First-principles data

| crystal | symmetry | case | method | remark | result | measured |
|---|---|---|---|---|---|---|
| Au1 Bi1 O2 | - | (001)-cut slab, ~12 Å thick, indexed on the ordered crystal's axes, outermost Bi replaced by Sb | HSE | - | EA 3.46 eV | - |
| C2 O2 Rb1 | P1̄ | nitrogen incorporated on the carbon sublattice, 1 in every 12 substituted | r²SCAN | - | substitutional energy 2.05 eV | - |
| S1 Se4 Sn4 | Cm | - | PBEsol+D3(BJ) | - | density of states within about 0.4 eV of the Fermi energy 0.452 states/eV per atom | - |
| SrCaNF | R3m | (11-20) surface, 7.2 Å film | r²SCAN+SOC | - | calculated smallest direct gap 0.994 eV | - |
| Co3 Zn1(112̄0) | R3̄m | 5.0-Å-thick slab | GGA-PBEsol | - | density of states within about 0.2 eV of the Fermi energy 0.973 states/eV per atom; near-E_F spin polarization -66.06 %; largest single-site spin moment (m_max) 1.856 Bohr magnetons | - |
| Nb2 Ru5 Ta1(100) | Pbam | 5.4-Å-thick slab | r²SCAN | - | density of states within about 0.2 eV of the Fermi energy 1.063 states/eV per atom | - |
| P1 Pt5 Ti1 | P4/mmm | neutral titanium self-interstitial, 28 atoms/cell | BEEF-vdW | - | density of states within about 0.4 eV of the Fermi energy 0.875 states/eV per atom | - |
| H₆NC₂OCl | P2₁/m | phosphorus incorporated on the carbon sublattice (next to 3 H), 1 in every 8 substituted | r²SCAN+D3(BJ) | - | cell spin magnetic moment 1 Bohr magnetons; largest single-site spin moment (m_max) 0.183 Bohr magnetons | - |
| Fe2 Pt9 V1 | P4/mmm | neutral vanadium-on-iron antisite, 48 atoms/cell | SOGGA11 | - | density of states within about 0.4 eV of the Fermi energy 1.191 states/eV per atom; near-E_F spin polarization -18.74 %; cell spin magnetic moment 34.17 Bohr magnetons; largest single-site spin moment (m_max) 3.305 Bohr magnetons | - |
| Os2 Pd4 Ru1 | C2/m | - | r²SCAN+SOC | doubtful: it includes the strain energy of another functional's geometry | mixing enthalpy with respect to C2/m Os₃Pd₄ and C2/m Ru₃Pd₄ -3.587 meV atom⁻¹ | - |
| Al3 Dy1 | Pm3̄m | - | r²SCAN | - | density of states within about 0.2 eV of the Fermi energy 1.703 states/eV per atom; average v_F 1.721 10⁵ m/s; near-E_F spin polarization -83.74 %; largest single-site spin moment (m_max) 4.785 Bohr magnetons | - |
| Bi6 La1 Y5(010) | C2/m | 13.4-Å-thick slab | HSE | doubtful: it includes the strain energy of another functional's geometry | E_surf 1.03 J/m^2 | - |
| Cd1 I4 Pb1 | C2/m | - | HSE06+D3 | - | electron band mass 0.40 m_0 | - |
| scheelite-type LuVO₄(101) | I4₁/a | 9.0-Å-thick slab | r²SCAN+D3(BJ)-ATM | - | valence band maximum below the vacuum level 6.39 eV | - |
| NiWO4 | P2/c | - | GGA-PBEsol | not the ground state | unit-cell edge length a 4.530 Å; lattice parameter b 5.624 Å; c lattice constant 4.893 Å; ρ_calc 8.166 g cm⁻³; average nearest-neighbour interatomic distance 1.878 Å; conventional unit cell angle β 90.13 ° | a = 4.599, b = 5.664, c = 4.91 Å (powder X-ray diffraction, on the paper's own axes) |
| CoPtNiSi3 | R3m | (11-20) surface, 3.7 Å film | GGA-PBEsol | doubtful: the cells may differ in a second way, such as a distortion that only some of them made, so their differences needn't come from the stated change | density of states within about 0.2 eV of the Fermi energy 0.706 states/eV per atom | - |
| YPd5Sn | P4/mmm | - | r²SCAN | - | heat of formation -0.72 eV per atom | - |
| Y4SiSeS2 | P2/m | neutral Se vacancy, 32-atom cell, from the pure elements | GGA-PBEsol | - | ΔE_f 4.10 eV | - |
| Ga2 Mg1 Te4 | I4̄2m | - | HISS | - | calculated band-gap energy 1.62 eV | - |
| Al1 Rh1 Ru1 Ti1(110) | F4̄3m | 10.6-Å-thick slab | PET-OMAD-S (machine-learned potential) | - | E_surf 2.47 J/m^2 | - |
| ordered In₀.₆₂₅Al₀.₃₇₅N | Pm | neutral vacancy on the indium sublattice (site 1 of 4), 32 atoms/cell | HISS | - | calculated largest gap near E_F 1.848 eV; calculated E_gap (HOMO-LUMO) 1.848 eV; cell spin magnetic moment 3 Bohr magnetons; largest single-site spin moment (m_max) 0.724 Bohr magnetons | - |
| P1 Sb2 Y3 | Fmmm | - | CHGNet 0.3.0 (machine-learned potential) | - | stiffness matrix element C44 0.79 GPa; Poisson's ratio (Voigt–Reuss–Hill average) 0.432; isotropic aggregate V_P 3.350 km s⁻¹; transverse wave speed c_T in a polycrystalline solid 1.155 km s⁻¹; Debye temperature from elastic constants 129.2 K | - |
| Ba2 H1 I1 O1 | C2/m | - | MACE-MPA-0 (machine-learned potential) | without LO-TO splitting | maximum zone-center phonon frequency (no LO-TO splitting) 832 cm⁻¹ | - |
| Sb1 Sc1 Te4 Tl2 | P2/m | lead incorporated on the thallium sublattice (site 1 of 2), 1 in every 8 substituted | HSE | doubtful: it includes the strain energy of another functional's geometry | substitutional energy 0.74 eV | - |